Computed values

1. InBN₂ [P4̄m2], -2% isotropic strain within the (001) plane: DFT (r2SCAN) average volume per atom 9.8 Å3/atom
2. cubic BAs [F-43m], -2.4% biaxial strain in the (001) plane: PBE0@PBE calculated band-gap energy 2.11 eV [experiment: unstrained BAs (zincblende, F-43m): band gap 1.82 eV]
3. In [I4/mmm], +0.5% biaxial strain in the (110) plane: PET-OMAD-S (machine-learned potential) (remark: doubtful) total energy per atom referenced to zero strain 0.017 meV per atom, ⟨σ_∥⟩ (tension positive) 0.024 GPa
4. bcc Ta, at p = 4.5 GPa: DFT (PBEsol) unit cell dimension a 3.259 angstrom, density 17.36 g/cc, nearest-neighbor distance averaged over all atoms 2.822 angstrom, d_min(Ta–first shell) 2.822 angstrom, maximum distance from Ta to its first-shell neighbors 2.822 angstrom, volume change -2.025 % [experiment: Ta (Im-3m) at ambient pressure: density 16600 kg/m³ (at STP); Ta (bcc, Im-3m) at ambient pressure: a = 3.3 Å (298 K)]
5. diamond-cubic Ge [Fd-3m]: DFT (PBEsol) (remark: doubtful) N(E) within ~0.2 eV of E_F 0.018 states/eV per atom
6. CsCl [P6₃/mmc]: PW91 (remark: doubtful: it includes the strain energy of another functional's geometry) energy relative to the CsCl-type phase -20.77 meV per atom
7. Pt₂In₃ [P3̄m1]: DFT-LDA (remark: doubtful: it includes the strain energy of another functional's geometry) formation energy per atom -0.47 eV per atom
8. rocksalt BaSe: DFT (PBEsol) polycrystalline shear modulus in the Voigt-Reuss-Hill approximation 23.15 GPa, VRH Young's modulus 58.29 GPa, C11 94.54 GPa, C12 13.17 GPa, C44 15.57 GPa
9. zincblende BeTe: DFT (PBEsol) K_0 60 GPa [experiment: bulk modulus 66.8 GPa (zinc blende (B3), powder, 300 K)]
10. half-Heusler MgPtSb [F4̄3m]: DFT-LDA average volume per atom 20.0 Å3/atom
11. Ti [Fm-3m]: DFT (PBEsol) K_0 114 GPa [experiment: Ti (α (hcp), P63/mmc): bulk modulus 105.1 GPa]
12. MoRuNiAl [P4mm]: AM05 average volume per atom 13.0 Å3/atom
13. RhCuAl2 [P4/mmm]: DFT (PBE) formation energy per atom -0.63 eV per atom
14. zincblende ZnO: PBE0@PBE calculated direct band gap 3.175 eV [experiment: band gap 3.27 eV (zinc blende)]
15. Ru₂CuNi [P3m1], with the lattice vectors of Ru₂IrNi: DFT-LDA N(E) within ~0.2 eV of E_F 1.089 states/eV per atom, avg. Fermi velocity v_F 3.133 10⁵ m/s
16. NiWMoAl [F4̄3m]: DFT (PBEsol) N(E) within ~0.2 eV of E_F 0.843 states/eV per atom, avg. Fermi velocity v_F 3.063 10⁵ m/s, polycrystalline shear modulus in the Voigt-Reuss-Hill approximation 50.47 GPa, VRH Young's modulus 140.8 GPa, C11 256.1 GPa, C12 206.0 GPa